Computed values

With DFT-LDA, we obtain for a neutral germanium vacancy (site 1 of 9) in ordered Ge$_{0.9}$Si$_{0.1}$ [Cm, #8] (Si-rich limit, 30-atom supercell) (remark: doubtful) an E$_{form}$ of 2.03 eV. With GGA-PBE, we obtain for the (0001) facet of nickel(III) oxide [R$\bar{3}$c, #167] (t$_{film}$ = 6.6 Å) an E$_{vac}$ − E$_{F}$ of 5.31 eV. Calculations on the (11-20) surface of BaAgAs [P63/mmc] (9.1 Å film) with r2SCAN meta-GGA yield an E$_{vac}$ − E$_{CBM}$ of 2.73 eV. Calculations on rock-salt ScC [Fm-3m] with PET-OMAD-S (machine-learned potential) yield an average volume per atom of 12.4 Å³ per atom. With GGA-PBEsol, we obtain for N substituting for O in a sheet of YOI (1 in 8) an a-axis length of 3.895 Å, a vertical distance between the top and bottom atoms of 6.081 Å, an average distance from the dopant site to its 4 nearest neighbors of 2.196 Å and a relative change in area per atom of 0.136 %. Calculations on a neutral zirconium vacancy in ordered Hf$_{0.5}$Zr$_{0.5}$O$_{2}$ [Pc, #7] (24-atom host supercell, chemical potentials taken from the elemental phases) with vdW-DF-C09 (remark: doubtful: it includes the strain energy of another functional's geometry) yield an E$_{form}$ of 16.44 eV. Calculations on C substituting for N (next to 2 Ge and 1 Si) in Ge3Si3N8 [R3] (1 in 16) with GGA-PBEsol yield a calculated max. energy gap near E$_{F}$ of 1.674 eV and a calculated E$_{LUMO}$ − E$_{HOMO}$ of 0.804 eV. With r2SCAN meta-GGA, we obtain for the (111) facet of vacancy-ordered double perovskite cesium tellurium chloride [Fm$\bar{3}$m, #225] (t$_{film}$ = 12.5 Å) an E$_{vac}$ − E$_{VBM}$ of 6.32 eV. Calculations on a neutral oxygen vacancy (site 4 of 8) in LaScTa2O8 [Cm, no. 8] (24-atom cell, chemical potentials of the pure elements) with SevenNet-l3i5 (machine-learned potential) yield an E$_{form}$ of 5.93 eV. Calculations on BaTiTe$_{3}$ [P6$_{3}$/mmc, #194] with DFT-LDA yield a mean density of states in a window of roughly ±0.4 eV centred on E$_{F}$ of 0.515 states/eV per atom. Calculations on ScInGaN3 [P3m1] with GGA-PBEsol yield an a-axis length of 3.167 Å and a unit-cell parameter c of 7.641 Å. With r2SCAN meta-GGA, we obtain for RuMnO$_{4}$ [Cmmm, #65] a mean density of states in a window of roughly ±0.4 eV centred on E$_{F}$ of 0.564 states/eV per atom, a spin polarization around the Fermi energy of -5.35 % and a largest on-site spin moment of 2.579 Bohr magnetons. With PBE0@PBE, we obtain for the (110) surface of zinc-blende CdTe [F-43m] (11.7 Å film) an E$_{vac}$ − E$_{CBM}$ of 3.53 eV. As measured, CdTe (cubic, F-43m) has an electron affinity of 4.28 eV. With PET-OMAD-S (machine-learned potential), we obtain for La$_{3}$GaBr$_{3}$ [Pm$\bar{3}$m, #221] an average volume per atom of 31.8 Å³ per atom. In experiments on La3GaBr3 (Pm-3m), the volume is 32.03 Å³/atom (diffraction). Calculations on carbon incorporated on the boron sublattice (site 1 of 4) in B$_{12}$AsP [R3m, #160] (site fraction 1/48) with r2SCAN meta-GGA yield a substitution energy E$_{sub}$ of 3.06 eV. Calculations on Lu$_{4}$IrCuZn$_{2}$ [R$\bar{3}$m, #166] with r2SCAN meta-GGA (remark: doubtful) yield a mean density of states in a window of roughly ±0.2 eV centred on E$_{F}$ of 0.382 states/eV per atom. Calculations on the (010) facet of ordered Zr$_{0.5}$Ti$_{0.5}$Si [Pmn2$_{1}$, #31] (t$_{film}$ = 13.5 Å) with GGA-PBE yield an average nearest-neighbor distance ⟨d$_{NN}$⟩ of 2.523 Å, a slab thickness d between the centres of the outermost atoms of 11.98 Å and a shortest interatomic distance of 2.416 Å. Calculations on a neutral Ge vacancy (site 1 of 2) in Ge2SbGaTe5 [P3m1] (36-atom cell) with rVV10 yield an average displacement of first-nearest-neighbor atoms away from the defect site of -0.046 Å and a max. displacement of host atoms of 0.624 Å. With HSE06 hybrid DFT, we obtain for a two-dimensional crystal of orthorhombic germanium monosulfide [Pnma, #62] (4L) a calculated min. direct gap of 2.128 eV. In experiments on bulk GeS (Pnma), the smallest direct gap is 1.7 eV (single crystal, 20 K, photoreflectance). Calculations on rock-salt ScN [Fm-3m] with GGA-PBEsol yield an average volume per atom of 11.1 Å³ per atom. In experiments on ScN (Fm-3m), the volume is 11.46 Å³/atom (diffraction). With r²SCAN+D4, we obtain for silicon incorporated on the nitrogen sublattice in lithium nitride hydride [I4$_{1}$/a, #88] (site fraction 1/10) a calculated max. energy gap near E$_{F}$ of 0.962 eV and a calculated E$_{LUMO}$ − E$_{HOMO}$ of 0.757 eV. Calculations on thortveitite-type indium germanate [C2/m, #12] with GGA-PBE yield a calculated electronic band gap of 1.76 eV. Experimentally, it has a band gap of 4.43 eV. Calculations on R-niobium pentoxide with GGA-PBEsol yield an E$_{f}$ of -2.76 eV per atom. Experiment gives Nb2O5 (phase not stated) a formation enthalpy of -455.2 kcal/mol (298 K, combustion calorimetry). With GGA-PBEsol, we obtain for a neutral arsenic antisite on the indium site (site 2 of 4) in ordered InP$_{0.75}$As$_{0.25}$ [R3m, #160] (in-plane biaxial strain of +1%, (0001) orientation (pseudocubic {111}), 32-atom simulation cell, elemental phases as reference) an E$_{form}$ of 1.77 eV.